Computed values

rocksalt cesium bromide was studied in GW (G0W0@LDA), where its calculated smallest direct gap equals 6.655 eV. Experiment gives CsBr (CsCl type, Pm-3m) a band gap of 7.3 eV (mostly low-temperature values).

CdIn2S4 in Fd-3m was studied in DFT-PBEsol, where its calculated smallest direct gap equals 1.307 eV. Experimentally, it has a smallest direct gap of 2.62 eV (300 K, absorption).

Within PBEsol0, orthorhombic ZrO<sub>2</sub> (zirconium oxide) in #29 is found to have a calculated smallest direct gap of 6.355 eV. Experiment gives ZrO2 (monoclinic, P21/c) a smallest direct gap of 5.3 eV (electron energy loss spectroscopy).

Within DFT-HSE06, trigonal ordered In<sub>0.75</sub>Al<sub>0.25</sub>P<sub>0.75</sub>As<sub>0.25</sub> in #156 (ε_[0001] = +1.5%, uniaxial) is found to have a calculated smallest direct gap of 1.247 eV.

Within GW (G0W0@PBE), cubic barium tin oxide in #221 (+2.4% (110) biaxial strain) is found to have a calculated smallest direct gap of 1.254 eV. In experiments on unstrained BaSnO3 (Pm-3m), the smallest direct gap is 3.5 eV (single crystal, onset of direct absorption, approximate, ellipsometry).

cubic ordered Sn<sub>0.125</sub>Si<sub>0.375</sub>Ge<sub>0.5</sub> in #215 (-1% (001) biaxial strain) was studied in DFT-PBEsol, where its calculated smallest direct gap equals 0.174 eV.

A freestanding sheet of PbFI (+0.75% in-plane biaxial strain) was studied in DFT-HSE06, where its calculated smallest direct gap equals 3.620 eV.

Within HSE06@PBE, monoclinic ordered Ge<sub>0.25</sub>Si<sub>0.75</sub>O<sub>2</sub> in #10 is found to have a calculated smallest direct gap of 5.516 eV.

Within DFT-PBEsol, monoclinic GeSi<sub>2</sub>O<sub>6</sub> in #5 (+2% (001) biaxial strain) is found to have a calculated smallest direct gap of 4.813 eV.

Within HSE06@PBE, trigonal ordered Cd<sub>0.25</sub>Zn<sub>0.75</sub>S in #156 is found to have a calculated smallest direct gap of 2.698 eV. As measured, Cd0.25Zn0.75S (alloy, P63mc) has a band gap of 3.2 eV (film, optical absorption).

rutile TiO2 in P42/mnm (-1.5% biaxial strain in the (001) plane) was studied in DFT-PBEsol, where its calculated smallest direct gap equals 1.865 eV. In the lab, unstrained TiO2 (rutile, P42/mnm) shows a smallest direct gap of 3.2 eV.

Within PBE+D3, monoclinic ordered Bi<sub>2</sub>Se<sub>1.5</sub>Te<sub>1.5</sub> in #6 is found to have a calculated smallest direct gap of 0.620 eV.

Within DFT (LDA), zirconium nickel tin half-Heusler (+2% biaxial (001) strain at constant perpendicular cell length) is found to have a calculated smallest direct gap of 0.833 eV. Experiment gives unstrained ZrNiSn (half-Heusler, F-43m) a smallest direct gap of 1.0 eV (single crystal, optical reflectivity with Kramers-Kronig analysis).

W4Se5Te3 in Pm was studied in HSEsol, where its calculated smallest direct gap equals 1.391 eV.

Within HSE06@PBE, tetragonal LuTaO<sub>4</sub> (lutetium tantalate) in #115 (at a pressure of 6 GPa) is found to have a calculated smallest direct gap of 5.193 eV.

Within DFT-PBE, rhombohedral Cu<sub>3</sub>TeS<sub>3</sub>Cl in #160 (+1% biaxial (11-20) strain at constant perpendicular cell length) is found to have a calculated smallest direct gap of 0.870 eV.

zincblende silicon carbide was studied in DFT-HSE06, where its calculated smallest direct gap equals 5.841 eV. Measurements on it find a smallest direct gap of 6.0 eV (3C, 298 K).

Within PBE+D3, tetragonal SnS<sub>2</sub> (tin(IV) sulfide) in #122 is found to have a calculated smallest direct gap of 1.693 eV. In the lab, SnS2 (CdI2 type, P-3m1) shows a smallest direct gap of 2.88 eV (single crystal, forbidden direct transitions, optical absorption).

Sr2HfZrO6 in Pmna was studied in revTPSS, where its calculated smallest direct gap equals 3.759 eV.

Zn2HgTe3 in Imm2 was studied in HSE06@PBE, where its calculated smallest direct gap equals 1.035 eV.

tetragonal ordered Cd<sub>0.5</sub>Zn<sub>0.5</sub>O in #115 (at a pressure of 4 GPa) was studied in DFT-r2SCAN, where its calculated smallest direct gap equals 0.341 eV.

Within SCAN, monoclinic ordered Hf<sub>0.75</sub>Ti<sub>0.25</sub>O<sub>2</sub> in #10 (+1% (100) biaxial strain) is found to have a calculated smallest direct gap of 2.777 eV.

alpha-bismuth monoiodide in #12 (C2/m (form 2) before relaxation) was studied in HSE06@PBE, where its calculated smallest direct gap equals 0.925 eV. As measured, it has a band gap of 0.17 eV (roughly, a direct gap, at 80 K, by angle-resolved photoemission, on a single crystal).

tetragonal ordered Zr<sub>0.5</sub>Ti<sub>0.5</sub>O<sub>2</sub> in #115 (at a pressure of 4 GPa) was studied in DFT-PBE, where its calculated smallest direct gap equals 2.397 eV. Experiment gives Zr0.5Ti0.5O2 (alloy, Pbcn) at ambient pressure a band gap of 3.65 eV (diffuse reflectance at room temperature).